Simulation summary

## molybdenum diphosphide (MoP2) (Cmc21, No. 36)
HSE results
remark: without LO-TO splitting
highest zone-center phonon frequency: 559 cm⁻¹

## MgZr2Al (P4/mmm, No. 123)
DFT-LDA results
density of states within about 0.2 eV of the Fermi level: 0.851 states/eV per atom
mean Fermi velocity: 3.194 10⁵ m/s

## Ta5W (P2/m)
HSEsol+SOC results
density of states within about 0.4 eV of the Fermi level: 0.925 states/eV per atom

## CuIr3 (Cmmm, No. 65), -2.4% uniaxial strain along [100]
r²SCAN results
volume: 13.7 Å³ per atom

## KRbAgRhF6 (F-43m)
r²SCAN+D3(BJ) results
static dielectric constant: 10.4

## CuAu-ordered copper indium disulfide, +3% biaxial strain in the (110) plane
BEEF-vdW results
remark: without LO-TO splitting
highest zone-center phonon frequency: 272 cm⁻¹
lab value: unstrained CuInS2 (I-42d): highest zone-centre phonon = 328 cm⁻¹ (infrared spectroscopy)

## Cu3Sn (P63/mmc, No. 194), +1.5% biaxial strain in the (11-20) plane
HSE results
remark: without LO-TO splitting
highest zone-center phonon frequency: 196 cm⁻¹

## SnAgSb (P4/nmm, No. 129)
HSE results
theoretical band gap: 0.00 eV

## CaZnGa2Al (I-4m2, No. 119), +3% biaxial strain in the (001) plane
PET-OMAD-S (machine-learned potential) results
volume: 19.6 Å³ per atom

## RbZnCdBO3Cl2 (R3)
GGA-PBEsol results
mean electronic relative permittivity: 2.557
long-wavelength refractive index (mean over directions): 1.599
birefringence (extraordinary less ordinary index): -0.010

## In4AlP4As (Imm2, No. 44), +3% biaxial strain in the (010) plane, other dimensions held
HSE results
mean distance to the nearest neighbour: 2.562 Å
shortest distance from Al to its first shell of neighbours: 2.487 Å
longest distance from Al to its first shell of neighbours: 2.511 Å

## Mg2SiGeO6 (C2/m, No. 12)
MACE-MPA-0+D3(BJ) (machine-learned potential) results
bulk modulus: 198 GPa